We ran GGA-PBEsol on CaSiSeO6 in P312 and found that its elastic tensor component C33 is 165.0 GPa, its elastic tensor component C44 is 53.95 GPa, its isotropic Poisson ratio (VRH) is 0.265, its polycrystalline longitudinal elastic wave velocity vl is 7.580 km s⁻¹, its transverse elastic wave velocity in the polycrystal is 4.286 km s⁻¹ and its elastic-constant Debye temperature TD is 637.1 K.
We ran AM05 on CoSn8 in P-62m (remark: doubtful) and found that its N(E) within ~0.2 eV of EF is 0.504 states/eV per atom.
As measured, SnI2 (layered 2H-PbI2 type (1T) monolayer, P-3m1) has a band gap of 2.94 eV (monolayer, film, scanning tunnelling spectroscopy). When SnI₂ (tin iodide) in #62 is calculated with DFT-LDA, the calculated smallest direct gap is 1.775 eV.
We ran DFT-LDA on Ba₄Bi₂S (barium bismuth sulfide) in #139 and found that its calculated energy gap is 0.39 eV.
When Ni8Al2P in Immm is calculated with PET-OMat-S (machine-learned potential) (remark: without LO-TO splitting), the ω_max(Γ) is 492 cm⁻¹.
When RbHg₂GaTe₄ (rubidium mercury gallium telluride) in #23 (at the lattice parameters of RbHg₂InTe₄) is calculated with DFT-LDA (remark: doubtful), the mh* (harmonic average over directions) is 0.665 mₑ.
When TaW₃Co₈ intermetallic in #115 is calculated with HSE12, the N(E) within ~0.4 eV of EF is 0.335 states/eV per atom, the spin polarisation near the Fermi level is -23.56 % and the maximum local spin moment is 2.304 μB.
When C₁₀H₁₀O₄Te₂ in #2 (at p = 1.5 GPa) is calculated with GW (G0W0@r2SCAN), the calculated smallest direct gap is 4.842 eV.
We ran DFT-LDA on Re₃S₂Se₂Te₂ in #156 and found that its N(E) within ~0.2 eV of EF is 0.877 states/eV per atom.
When N in #136 (at p = 2 GPa) is calculated with MVS, the mh* (harmonic average over directions) is 4.176 mₑ.
When MgCu2-type ScNi₂ (at p = 10 GPa) is calculated with r2SCAN+rVV10, the N(E) within ~0.2 eV of EF is 0.611 states/eV per atom.
We ran GGA-PBEsol on SrSnF₆ (strontium tin fluoride) in #148 and found that its average volume per atom is 20.9 Å³/atom.
We ran WC on TiFeCoGe (titanium iron cobalt germanide) in #216 and found that its net magnetization is 0.25 Bohr magnetons per atom.
In the lab, FeNi2 (alloy, Fm-3m) shows a saturation moment per atom of 1.444 μB (2 K, SQUID). When FeNi₂ intermetallic in #164 is calculated with LDA (VWN), the net magnetization is 1.18 Bohr magnetons per atom.
When NaBaVF₆ (sodium barium vanadium fluoride) in #149 is calculated with rSCAN (remark: doubtful: the k-points may have missed a band edge, or a crossing of bands), the calculated energy gap is 1.08 eV.
When Mg₂SiSe₄ in #164 is calculated with MACE-MPA-0 (machine-learned potential), the bulk modulus B0 is 39 GPa.
When C₁₀H₁₀AuN₂Se₈ in #2 is calculated with r2SCAN+D3(BJ), the average volume per atom is 14.8 Å³/atom.
We ran rVV10 on Co₃PdSe₄S₄ in #12 and found that its average volume per atom is 17.9 Å³/atom.
When AgCu₂AlTe₄ (silver copper aluminum telluride) in #121 is calculated with r2SCAN+rVV10, the E_f is -0.19 eV atom⁻¹.
We ran GFN1-xTB (tight binding) on PbGe₂Si₅ in #25 (uniaxially strained by -1.2% along [001]) and found that its average volume per atom is 24.7 Å³/atom.
We ran TM on CoPt₇ intermetallic in #225 (spins antiparallel between neighbouring (111) planes) (remark: doubtful: it includes the strain energy of another functional's geometry) and found that its energy relative to the ferromagnetically initialized state is 7.59 meV per Co atom.
When MnAg₅Al intermetallic in #123 is calculated with r2SCAN meta-GGA, the N(E) within ~0.4 eV of EF is 0.337 states/eV per atom, the Γ-point frequency of the computational cell's topmost phonon branch is 280.9 cm⁻¹ and the maximum local spin moment is 4.536 μB.
When SbAlCl₆ in #12 is calculated with rev-vdW-DF2 (remark: doubtful), the mh* (harmonic average over directions) is 1.973 mₑ.
We ran HISS on GdAg₂In intermetallic in #123 (P4/mmm configuration, 33% heteroatomic pairs) and found that its N(E) within ~0.4 eV of EF is 0.351 states/eV per atom, its spin polarisation near the Fermi level is 12.24 % and its maximum local spin moment is 7.141 μB.